According to MACE-MPA-0 (machine-learned potential), Ce3ZrO8 [Pm-3m, #221] has a polycrystalline shear modulus in the Voigt-Reuss-Hill approximation of 64.40 GPa, a Young's modulus (Voigt–Reuss–Hill average) of 173.4 GPa, an ω_max(Γ) of the simulation cell of 577.8 cm^-1, a Poisson's ratio from the Hill-averaged bulk and shear moduli of 0.347, an isotropic aggregate VP of 6.351 km s⁻¹ and a transverse sound velocity vt of the polycrystalline aggregate of 3.077 km s⁻¹.
According to MACE-MPA-0 (machine-learned potential), SnIrO4 [I41md] has a frequency of the lowest Γ-point optical mode (negative values denote imaginary frequencies) of 100.2 cm^-1.
At the vdW-DF-cx level, Ta-site Hf (Hf(Ta)) in TiTaCo6 [P4/mmm, #123] (1-in-4 replacement) (remark: doubtful: it includes the strain energy of another functional's geometry) shows a substitution energy of 0.3 eV.
According to r2SCAN meta-GGA, the (010) Ga3P2As surface [Cm, #8] (film 17.5 angstroms in thickness) (remark: doubtful: it includes the strain energy of another functional's geometry) has a specific surface energy of 0.8 J/m^2.
At the DFT (PBEsol) level, the (110) chalcopyrite MgSiAs2 surface (film 6.3 angstroms in thickness) shows an electron affinity of 4.7 eV.
According to DFT (PBE), the (100) PtPdGe2 surface [Pmn2_1, #31] (film 3.7 angstroms in thickness) has a mean NN distance of 2.549 Å, a separation of the film's two opposite outermost atomic planes of 2.795 Å and a minimum atomic pair distance r_min of 2.549 Å.
According to MACE-MPA-0 (machine-learned potential), the (100) MnP-type PdSi surface [Pnma, #62] (film 11.1 angstroms in thickness) has a specific surface energy of 1.5 J/m^2.
According to r²SCAN+D3(BJ), α-Al2O3 has a formation energy of -3.4 eV per atom. When it is measured, the formation enthalpy is -1669.8 kJ/mol, or -3.4613 eV/atom (α, 298 K).
At the DFT (PBEsol) level, the (11-20) CoAg surface [P-6m2, #187] (film 9.3 angstroms in thickness) shows an E_vac − EF of 4.3 eV.
At the DFT (PBE) level, the (10-10) AgNiSn2 surface [P-3m1, #164] (film 14.3 angstroms in thickness) (remark: doubtful: the k-mesh, or the interpolation on it, may be too coarse) shows a DOS within ~0.2 eV of EF of 0.558 states/eV per atom.
According to DFT-LDA, O-site P (P(O)) (site 4 of 4) in Re2MoO9 [Cmmm, #65] (1-in-18 replacement) has a DOS within ~0.4 eV of EF of 0.379 states/eV per atom.
At the DFT-LDA level, a two-dimensional crystal of HfSSe [P3m1, #156] (number of layers: 3) (remark: doubtful) shows an E_vac − E_VBM of 5.8 eV.
According to DFT (PBEsol), a neutral Si vacancy (next to 4 Si and 4 Ti) in ZrTi3Si8 [Amm2] (36-atom cell) has a DOS within ~0.4 eV of EF of 0.302 states/eV per atom.
According to RPBE, Nb-site Hf (Hf(Nb)) (site 5 of 6) in Nb2AsP [Cm, #8] (x_Hf = 5.56%) has a DOS within ~0.4 eV of EF of 0.304 states/eV per atom.
According to DFT-LDA, the (11-20) InAlAs2 surface [P3m1, #156] (film 8.3 angstroms in thickness) has an E_vac − E_VBM of 5.4 eV.
According to MS2, 1T-SnSe2 has a harmonic mean of the directional hole effective masses of 0.977 m0.
According to PET-OMAD-S (machine-learned potential), Al3Ga3Sb2As4 [P3m1, #156] has a formation energy of -0.3 eV per atom.
At the DFT (PBEsol) level, neutral Y on the Sc site (Y(Sc)) (site 2 of 3) in YSc5N6 [P2/m, #10] (24-atom supercell) shows a computed energy separation between the highest filled and lowest empty states of 0.000 eV.
At the DFT (PBE) level, Ba2LaCu2TaO8 [P4/mmm, #123] shows a DOS within ~0.4 eV of EF of 0.159 states/eV per atom.
According to DFT-LDA, the (001) surface of CaMoO4 [I41/a] (5.5 Å film) has a computed energy gap of 3.7 eV. As measured, bulk CaMoO4 (tetragonal scheelite, I41/a) has a band gap of 4.5 eV (single crystal, optical absorption).
According to DFT-LDA, the (11-20) AlBN2 surface [R3m, #160] (film 5.7 angstroms in thickness) has an electron affinity of 2.9 eV.
According to DFT (PBE), CoNi2Si6 [P-3m1] has a length of lattice vector a of 3.803 Å and a length of lattice vector c of 9.413 Å.
According to PET-OMat-S (machine-learned potential), neutral Sb on the As site (Sb(As)) in In4Sb3As [P-43m, #215] (supercell size: 32 atoms, reference: pure elements) has a formation enthalpy of 0.2 eV.
According to DFT (PBEsol), the (001) surface of TaNb2Al9 [Immm] (17.2 Å film) has an E_vac − EF of 4.4 eV.
According to DFT (PBE), the (10-10) epsilon-TaN surface [P-62m, #189] (film 7.6 angstroms in thickness) has an E_vac − EF of 4.3 eV. Experiment gives TaN (phase not stated) a work function of 4.3 eV (film, approximate, gate metal).
According to GFN1-xTB (tight binding), a two-dimensional crystal of Mo2S3Se has an electron band mass of 0.55 m0.
At the DFT (PBEsol) level, the (11-20) IrCoSi4 surface [R-3m, #166] (film 3.9 angstroms in thickness) shows a specific surface energy of 1.7 J/m^2.
At the SevenNet-l3i5 (machine-learned potential) level, In4SnGeSi2O14 [Cm] shows a B0 of 112 GPa.
According to DFT (PBE), MgMnTe2 [P-4m2] has a computed widest gap in the density of states around EF of 1.733 eV and a computed energy separation between the highest filled and lowest empty states of 1.733 eV.
At the DFT (PBE) level, the (0001) ZrTi3 surface [P6_3/mmc, #194] (film 9.4 angstroms in thickness) (remark: doubtful: it includes the strain energy of another functional's geometry) shows a specific surface energy of 1.8 J/m^2.
At the DFT (PBE) level, the (111) cubic LuH2 surface (film 5.8 angstroms in thickness) shows a DOS within ~0.2 eV of EF of 0.228 states/eV per atom.
At the PW91 level, Fe-site Ga (Ga(Fe)) in a sheet of FeI2 (in-plane strain εxx = εyy = +0.5%, 8.33% Ga) (remark: not the ground state) shows a DOS within ~0.4 eV of EF of 0.900 states/eV per atom, a spin polarization near the Fermi level of -92.03 %, a cell spin magnetic moment of 43.1 μ_B and a highest spin moment of any atom of 3.275 μ_B.